With r²SCAN+D4, we obtain for alpha-hafnium nitride bromide an effective mass of electrons of 0.53 m0.
Calculations on CuSr₂SbI₂ (space group R3m) with r²SCAN+rVV10 yield an E_form of -1.36 eV per atom.
With DFT (r2SCAN), we obtain for Cd₂B₅O₉At·H₂O (space group P1) an average volume per atom of 11.0 Å³ per atom.
With PBEsol, from the optical spectrum, we obtain for BaSb₃Te₄ (space group Pm3̄m) (wavelength: 633, thickness: 10) an intraband plasma frequency of 7.95 eV.
With DFT (r2SCAN), we obtain for Al₄AuPt (space group R3̄m) an energy width ΔE of the transparent range above the lowest plasmon resonance of 0.00 eV, a spectral width of the hyperbolic region of 0.00 eV, a metric chroma (C*) of 54, a CIE L* of 91, a color coordinate a* of -10 and a CIE 1976 colour parameter b* of 53.
With hybrid DFT (HSE06), we obtain for ilmenite SnTiO₃ a calculated energy gap of 2.04 eV. As measured, it has a band gap of 1.82 eV (powder, diffuse reflectance).
Calculations on matlockite-type barium fluoroiodide (space group P4/nmm) with DFT (r2SCAN) yield a high-frequency dielectric constant ε∞ (r2SCAN) of 3.47.
With r²SCAN+rVV10, we obtain for L12 Cu₃Pt a flat-surface absorptance averaged over the solar spectrum of 32 %.
Calculations on SnBr₂ (tin(II) bromide) (space group Pnma) with r²SCAN+rVV10 yield a hole effective mass in the heaviest direction of 1.953 m0, a splitting between the top two valence bands at the VBM of 0.43 eV and a limited electron DOS mass of 1.98 m0.
With r²SCAN+U, we obtain for MnF₄ (manganese tetrafluoride) (space group I4̄2d) (temperature: 300) a four-phonon contribution to the total scattering rate of heat-carrying phonons at 300 K (BTE, r2SCAN+U) of 44 % and a mean free path at which the normalized cumulative κph reaches 0.5 at 300 K in r²SCAN+U BTE calculations of 11.7 nm.
Calculations on Zn₄NaP₃ (space group P4/mmm) with r²SCAN+rVV10 yield a mass density of 4.18 g/cm3, a ΔE vs. competing phases of 78 meV per atom and an energy of cohesion of 2.61 eV per atom.
Calculations on Sn₂AuCs₂ (space group C2/c) with DFT (r2SCAN) yield a magnetic moment per atom of 0.00 Bohr magnetons per atom.